DFT results

| Crystal | Space group | System | Theory | Remark | Result | experimental value |
|---|---|---|---|---|---|---|
| YCr₂AlO₆ | R3, no. 146 | - | r2SCAN meta-GGA | - | magnetization M 0.6 μ_B/atom | - |
| KYO2 | P63/mmc | at 10 GPa | PET-OMat-S (machine-learned potential) | - | compression modulus 123 GPa | - |
| In₈Al₂P₈BiSb | Pm, no. 6 | - | HSE06 hybrid DFT | - | calculated E_g^dir 0.571 eV | - |
| Sb7PS12 | Pm | - | r2SCAN+D3(BJ) | - | formation energy per atom -0.3 eV/atom | - |
| Ti₄Rh₄Bi₃As | P4̄3m, no. 215 | - | DFT (PBEsol) | doubtful: two programs disagree under PBEsol | 193 nm refractive index 1.349 | - |
| ordered MoIn₀.₅Ga₀.₅O₄ | Imm2, no. 44 | at 2.5 GPa | PBEsol+DMFT | - | highest long-lived on-site d-electron moment in the paramagnetic (PM) phase 1.358 μ_B; highest instantaneous on-site magnetic moment of the d electrons 1.951 μ_B | - |
| BaAuSn₃ | I4mm, no. 107 | -3% biaxial strain in the (001) plane | DFT (PBEsol) | - | cell volume per atom 27 Å3/atom | unstrained BaAuSn3 (I4mm): volume = 27.75 Å³/atom (293 K, diffraction) |
| Ti₂IrAl₅ | C2/m, no. 12 | - | v2-sregTM | - | electronic density of states near the Fermi level (within about 0.2 eV) 0.517 states/eV per atom | - |
| CaRhSe₃ | Cmcm, no. 63 | - | OFR2 | - | electronic density of states near the Fermi level (within about 0.2 eV) 0.546 states/eV per atom | - |
| SrPdBr₆ | R3̄, no. 148 | - | SevenNet-l3i5 (machine-learned potential) | - | compression modulus 19 GPa | - |
| BaCO₃ | R32, no. 155 | - | RS-DDH | - | calculated band-gap energy 7.7 eV | - |
| double perovskite Sr2AlTaO6 | Fm-3m | +1.5% biaxial strain in the (110) plane | DFT (PBEsol) | doubtful | orientationally averaged effective hole mass (harmonic average) 1.146 m_e | - |